Computed values

| crystal | symmetry | case | functional | remark | result | experiment |
|---|---|---|---|---|---|---|
| Al2 W1 Zn1 | I-4m2 | - | optB88-vdW | - | DOS within ~0.2 eV of EF 0.142 states/eV per atom | - |
| LiZn2GaS4 | I-42m | -2.4% biaxial strain in the (100) plane | HSE06 hybrid DFT | - | cell volume per atom 19.5 Å³/atom | - |
| Ca1 La3 Ni2 Si2 | P1 | - | HSE06 hybrid DFT | doubtful: it includes the strain energy of another functional's geometry | formation energy -0.54 eV atom⁻¹ | - |
| Ruddlesden-Popper Ba2SnO4 | I4/mmm | - | PET-OMAD-S (machine-learned potential) | - | cell volume per atom 16.3 Å³/atom | volume 16.17 Å³/atom (diffraction) |
| Pb2MgSbBi | Cmc21 | - | GAM | doubtful: it relaxed to a cell whose proportions differ from the given one's by over 8% | K0 19 GPa | - |
| Li1 O6 Os1 Y2 | P21/c | - | DFT (PBEsol) | - | formation energy -2.56 eV atom⁻¹ | - |
| Ge2 K2 O7 Pb1 Sr1 | P3 | - | LAK | - | onset of the high-absorption region (α ≥ 10/μm) 3.991 eV; power reflection coefficient at 589 nm 9.155 %; refractive index n (λ = 589 nm) 1.868; Im(ñ) at 589 nm 0.000; refractive index n (λ = 193 nm) 1.780; Im(ñ) at 193 nm 0.470 | - |
| Ge1 O6 Ta1 Y1 | P-31c | in the unit cell of YTiTaO6 | r2SCAN meta-GGA | - | elastic tensor component C33 186.4 GPa; elastic tensor component C44 76.34 GPa; ν_VRH 0.286; polycrystalline longitudinal elastic wave velocity vl 6.284 km s⁻¹; transverse sound velocity vt of the polycrystalline aggregate 3.439 km s⁻¹; Debye temperature from elastic constants 492.4 K | - |
| Cu1 Sn2 | Fm-3m | - | DFT (PBEsol) | - | formation energy -0.01 eV atom⁻¹ | - |
| LaFe2Sn | P63/mmc | - | DFT (PBEsol) | - | GH 35.29 GPa; Hill Young's modulus EH 92.75 GPa; elastic tensor component C11 171.6 GPa; elastic tensor component C12 99.80 GPa; elastic tensor component C13 39.28 GPa; elastic tensor component C33 101.9 GPa | - |
| Na2 Sb1 Sc1 Se4 | P2/m | - | rMS-RPBEl | doubtful | effective mass of electrons 0.34 mₑ | - |
| AgAlGeS4 | C2 | - | DFT (PBEsol) | doubtful: it relaxed to a cell whose proportions differ from the given one's by over 8% | formation energy -0.54 eV atom⁻¹ | - |
| Hg3 Ru2 Y1 | P6/mmm | - | PET-OMat-S (machine-learned potential) | - | cell volume per atom 21.1 Å³/atom | - |
| MgZnBiSbN4 | Pc | - | DFT (PBEsol) | - | cell volume per atom 14.8 Å³/atom | - |
| Co4Pt5Zn | P4/mmm | - | HSE06 hybrid DFT | - | DOS within ~0.2 eV of EF 0.367 states/eV per atom; spin polarization ratio near the Fermi energy -40.61 %; max. atomic spin moment ms 2.374 μ_B | - |
| C6H22Br4N2Sn | P-1 | on the lattice of C6H22Cl4N2Sn | r²SCAN+D3(BJ) | - | mean nearest-neighbour (NN) spacing 1.238 Å | - |